Simulation summary

| crystal | symmetry | system | measured | theory | result |
|---|---|---|---|---|---|
| NbTe2 | - | sheet | - | DFT (PBEsol) | mean distance to the nearest neighbour 2.786 Å; height between the outermost atoms 3.690 Å; lattice constant a 3.615 Å; mean distance from the Nb site to its 6 nearest neighbours 2.786 Å |
| In3Al4P3As4 | R3m | at 3 GPa | - | PBE+D3(BJ) | mean electron mass 0.36 m_e |
| CsAu<sub>3</sub>AsCl | P3m1 | - | - | DFT (PBE) | density 6.935 g/cm³; mean distance to the nearest neighbour 2.664 Å; lattice constant a 6.114 Å; lattice constant c 6.169 Å; mean distance from the As site to its 3 nearest neighbours 2.415 Å |
| Sn4Ge3C | P-43m | - | - | PET-MAD-S 1.6 (machine-learned potential) | bulk modulus 65 GPa |
| AlVRe<sub>2</sub> | F-43m | under uniaxial strain of +1.5% in the [001] direction | - | DFT (PBEsol) | volume 14.0 Å³/atom |
| Y<sub>2</sub>HfTiO<sub>7</sub> | Cm | - | - | PET-OMAD-S (machine-learned potential) | volume 15.3 Å³/atom |
| Co | Fm-3m | - | volume 11.17 Å³/atom (diffraction) | DFT (PBE) | volume 10.9 Å³/atom |
| Li<sub>2</sub>MnO<sub>2</sub> | P-3m1 | under uniaxial strain of +1.5% in the [0001] direction | - | HSE03 | computed band gap 3.60 eV |